DFT results

DFT-HSE06 predicts that Zn2Hg2SSe2Te (Amm2) (with the lattice vectors of Zn2Cd2SSe2Te) has a calculated minimum direct band gap of 0.694 eV and a median optical transition energy of 5.333 eV.
DFT-HSE06 gives RbBiCl6 (R-3m) (with the lattice vectors of CsBiCl6) a calculated minimum direct band gap of 1.986 eV.
GLLB-SC gives YHCl2 (P63/mmc) (-0.5% uniaxial deformation along [1-100]) a calculated band-gap energy of 6.97 eV.
DFT-PBEsol predicts that scheelite-type YVO4 (-1.2% (100) biaxial strain) (remark: doubtful) has a conduction-band effective mass of 3.02 m0.
DFT-HSE06 predicts that SrRuO3 (I4/mcm) (at 3 GPa) has a magnetization M of 0.40 μB per atom. In the lab, SrRuO3 (orthorhombic perovskite, Pnma) at ambient pressure shows a saturation moment per atom of 0.32 μB (single crystal, magnetization).
DFT-r2SCAN predicts that CaAgAs (P-6m2) has a density of states within about 0.2 eV of the Fermi energy of 0.098 states/eV per atom.
DFT-HSE06 predicts that Mn3Fe2Ni2 (Imm2) has a calculated band-gap energy of 0.00 eV.
DFT-PBEsol gives Ti2Al3Ir3 (R-3m) a c33 of 370.4 GPa, a c44 of 87.75 GPa, a Poisson's ratio νH in the Hill approximation of 0.252, a longitudinal wave speed cL in a polycrystal of 5.648 km/s, a S-wave velocity of the polycrystalline material of 3.250 km/s and an elastic Debye temperature θD of 439.6 K.
DFT-r2SCAN predicts that Ni3Ga (I4/mmm) (-1.5% uniaxial strain along [110]) has an atomic volume of 11.0 Å³ per atom.
DFT-HSE06 gives CoMnS3 (P21/m) a magnetization M of 0.80 μB per atom.
DFT-PBEsol gives CsRb3Pd2H8 (P-4) (at 2 GPa) an atomic volume of 18.9 Å³ per atom.
AM05 predicts that TaNb (Pmm2) (remark: doubtful: it includes the strain energy of another functional's geometry) has an enthalpy of formation of 0.00 eV per atom.
HSE12 predicts that Ti4Mo3 (Cm) (+2% (010) biaxial strain) has a calculated band-gap energy of 0.00 eV.
DFT-r2SCAN predicts that Sr3MoO6 (P21/c) has a minimum first-shell coordination distance d_min of O of 1.924 angstrom and a largest O–ligand distance in the first coordination shell of 1.943 angstrom.
r²SCAN+rVV10 predicts that SnPt2SSe5 (P3m1) (remark: doubtful: it includes the strain energy of another functional's geometry) has an enthalpy of formation of -0.44 eV per atom.
DFT-PBEsol gives HfRh5 (Cmmm) an enthalpy of formation of -0.47 eV per atom.